Crystal & Symmetry & System & Functional & Remark & Result & lab value \\
\hline
K$_{3}$W$_{2}$Br$_{9}$ & P6$_{3}$/m, #176 & - & HSEsol & - & calculated smallest direct gap 2.03 eV; mass per unit volume 4.78 g/cm3; ΔE vs. competing phases 37 meV/atom & - \\
zircon-type ScAsO4 & I41/amd & - & HSE06 & - & calculated smallest direct gap 6.00 eV & - \\
TiGeMoO6 & P-421m & - & r²SCAN+U & the magnetic order is undecided & maximum atomic magnetic moment μ$_{max}$ 1.25 Bohr magnetons; volume magnetization μ$_{0M}$ 0.25 T; abs((N_↑ − N_↓)/(N_↑ + N_↓)) at E$_{F}$ 100 %; FM stabilisation energy against the most favourable competing order 0.0 meV per magnetic atom & - \\
Ti$_{2}$PN & R-3m, #166 & - & r²SCAN+rVV10 & - & magnetic moment per atom 0.00 μ_B/atom & - \\
YWB$_{4}$ & Cmmm, #65 & - & r2SCAN & - & G 203 GPa; Young's modulus 471 GPa & - \\
TlBaF$_{5}$ & Pnma, #62 & - & G0W0 from r²SCAN & - & calculated difference between the direct and fundamental G0W0 band gaps without excitonic effects 0.00 eV & - \\
CaHfGe$_{2}$ & P2$_{1}$/m, #11 & - & r2SCAN & - & cell volume per atom 21.0 Å^3/atom & - \\
GaAlS$_{3}$ & Cc, #9 & - & G0W0 with the Bethe-Salpeter equation (from r²SCAN) & - & calculated optical bandgap at the G0W0/BSE level 3.67 eV; energy of the lowest-lying direct excitonic state at the G₀W₀+BSE level 3.69 eV; calculated exciton binding energy E$_{b}$ accounted for in the optical band gap 0.32 eV & - \\
Sc3HfFe2Co2Sn4 & Pm & double counting: fixed, bands: r2scan, kelvin: 600 & r²SCAN+DMFT at 600 K with a fixed double counting, paramagnetic & - & DMFT bandgap E$_{g}$ in the PM phase 0.0 eV; maximum persistent local magnetic moment along one axis in the paramagnetic state (DMFT) 1.23 Bohr magnetons; largest single-axis instantaneous local moment from dynamical mean-field theory 2.10 Bohr magnetons & - \\
copper indium diselenide & P3m1, #156 & - & r²SCAN+rVV10 & - & G 10 GPa; Young's modulus 30 GPa & CuInSe2 (I-42d): shear modulus 21.81 GPa (polycrystal, 295 K, from pulse-echo speeds of sound); CuInSe2 (chalcopyrite, I-42d): Young's modulus 68.8 GPa (ultrasound) \\
Ni$_{13}$Pt$_{2}$ & P-1, #2 & - & r2SCAN & - & G 84 GPa; Young's modulus 221 GPa & - \\
UNb$_{3}$ & R-3m, #166 & - & r2SCAN & - & mass per unit volume 11.51 g/cm3; ΔE vs. competing phases 69 meV/atom; cohesive energy 6.12 eV/atom; density of states at the Fermi level 1.18 per eV per atom & - \\
ScTi$_{2}$Nb$_{5}$S$_{12}$ & P321, #150 & - & r2SCAN & - & mass per unit volume 4.47 g/cm3; ΔE vs. competing phases 74 meV/atom; cohesive energy 5.54 eV/atom; density of states at the Fermi level 0.31 per eV per atom & - \\
Mo2O3 & P6322 & - & r²SCAN+U & - & calculated smallest direct gap 2.67 eV & - \\
double perovskite Ca$_{2}$CrOsO$_{6}$ & - & - & r²SCAN+U & - & E$_{form}$ -2.48 eV/atom & - \\
ScGa2N3 & Imm2 & - & r2SCAN & - & E$_{form}$ -0.79 eV/atom & - \\
Cr$_{2}$V$_{2}$O$_{2}$(BO$_{4}$)(PO$_{4}$) & C2, #5 & - & r2SCAN & - & G 113 GPa; Young's modulus 287 GPa & - \\
MnFe & Pnma & (112) surface, no spin & PBEsol & - & WF 5.07 eV & - \\
GdIBr & P6$_{3}$mc, #186 & - & HSE06 & - & calculated bandgap 1.19 eV & - \\
Cr4MnAl2 & I4/mmm & double counting: fixed, bands: r2scan, kelvin: 600 & r²SCAN+DMFT at 600 K with a fixed double counting, paramagnetic & - & DMFT bandgap E$_{g}$ in the PM phase 0.0 eV; maximum persistent local magnetic moment along one axis in the paramagnetic state (DMFT) 1.58 Bohr magnetons; largest single-axis instantaneous local moment from dynamical mean-field theory 2.56 Bohr magnetons & - \\
K$_{2}$Ba$_{3}$Nb$_{2}$Re$_{2}$O$_{13}$ & Cmcm, #63 & - & r2SCAN & - & E$_{form}$ -2.59 eV/atom & - \\
Fe5SiB2 & I4/mcm & (114) surface & r2SCAN & - & surface energy per unit area 2.48 J/m^2 & - \\
Sr3TaO5 & P4/mmm & - & r2SCAN & - & magnetic moment per atom 0.00 μ_B/atom & - \\
Fe5Co2Al7 & Cmmm & - & r2SCAN & - & magnetic moment per atom 0.00 μ_B/atom & - \\